orthorhombic Al3Cu2Ir (Fmm2, #42), with the lattice vectors of CoCu2Al3 / GGA-PBEsol / average nearest-neighbour interatomic distance 2.446 Å / ⟨d_NN⟩ (Ir site, 13-fold coordination) 2.753 Å
orthorhombic Be3O4Zn (Amm2, #38) / GGA-PBE / average volume per atom 9 Å^3/atom
tetragonal Li2NbO6Ta (P4/m, #83) / GGA-PBE / average volume per atom 12 Å^3/atom
orthorhombic Ge2PtRu3Si2 (Amm2, #38) / GGA-PBEsol (remark: doubtful: it includes the strain energy of another functional's geometry) / E_form -0.3 eV atom⁻¹
2D layered caesium antimony iodide, biaxially strained by +1.6% in the (0001) plane / GGA-PBE / unit-cell edge length a 8.802 Å / lattice parameter c 10.52 Å / theoretical density 4.197 g cm⁻³ / average nearest-neighbour interatomic distance 3.274 Å / smallest first-neighbour distance of iodine 2.917 Å / longest I–X distance (X = first-shell neighbor) 3.195 Å [expt.: unstrained Cs3Sb2I9 (P-3m1): a = 8.435, c = 10.39 Å (diffraction)]
YSc2AlN4 (P4/mmm) / MACE-MPA-0 (machine-learned potential) / lowest ω_opt(Γ) (< 0 if imaginary) -279.6 1/cm
trigonal C3HfMoTa (P3m1, #156) / GGA-PBE / average volume per atom 11 Å^3/atom
Zr3SiO8 (P-43m), +3.6% uniaxial strain along [110], other dimensions held / rigid-ion Morse (force field) / total energy per atom referenced to zero strain 13.66 meV atom⁻¹ / uniaxial stress (tension positive) 10.63 GPa
Cs2AgBiIBr5 (I4mm), at 4 GPa / GGA-PBEsol / calculated direct gap E_g,dir 2.144 eV
hexagonal N3TaW2 (P-6m2, #187) / SevenNet-0 (machine-learned potential) / incompressibility 369 GPa
alpha-berlinite aluminium orthophosphate, uniaxially strained by -4.5% along [11-20], zero transverse strain / GGA-PBEsol / total energy per atom referenced to zero strain 5.784 meV atom⁻¹ / uniaxial stress (tension positive) -2.669 GPa
cubic CdLu4Ni (F-43m, #216) / GGA-PBE / magnetization M 0.0 μ_B/atom
trigonal ordered ZnS0.875Se0.125 (P3m1, #156), external pressure of 5 GPa / GGA-PBEsol / electron effective mass 0.17 mₑ
B12GeC2 (Cm), -1.2% uniaxial strain along [001] / rev-vdW-DF2 (remark: doubtful) / harmonic mean of the directional hole effective masses 0.728 mₑ
B20 cobalt monosilicide, biaxially strained by +1% in the (111) plane / GFN1-xTB (tight binding) / lowest ω_opt(Γ) (< 0 if imaginary) 161.0 1/cm
NbSbO5 (Cc) / HSE06@PBE / calculated band-gap energy 3.8 eV
KNaMgF4 (I4mm) / revPBE+D3(BJ) / calculated band-gap energy 6.6 eV
BiSb5Te9, sheet, +2% uniaxial strain along a shortest lattice vector / HSE06@PBE / calculated band-gap energy 1.0 eV
tetragonal CoCuTi2 (P4/mmm, #123), under uniaxial strain of -1% in the [100] direction / PET-OMat-S (machine-learned potential) / average volume per atom 14 Å^3/atom
orthorhombic tin antimonide (Pmna, #53) / GGA-PBEsol (remark: doubtful: the k-mesh, or the interpolation on it, may be too coarse) / electronic DOS in a window of about ±0.2 eV centered on the Fermi energy 0.503 states/eV per atom
tetragonal niobium monophosphide (I41md, #109) / GGA-PBEsol / elastic stiffness c44 96.99 GPa / Poisson's ratio (Voigt–Reuss–Hill average) 0.271 / polycrystalline P-wave velocity 7.301 km/s / transverse acoustic velocity v_T in polycrystalline form 4.093 km/s / Debye characteristic temperature from elastic data 541.7 K [expt.: C44 = 109 GPa (tetragonal non-centrosymmetric, single crystal, 77 K, ultrasound pulse-echo)]
orthorhombic GeO8Si2Sn (Cmm2, #35) / HSE06@PBE / calculated direct gap E_g,dir 4.354 eV
GaP (R-3m) / WC / calculated band-gap energy 0.7 eV [expt.: GaP (F-43m): band gap = 2.24 eV (300 K)]
TiNbCo2 (Pmm2) / GGA-PBEsol (remark: doubtful: it includes the strain energy of another functional's geometry) / E_form -0.2 eV atom⁻¹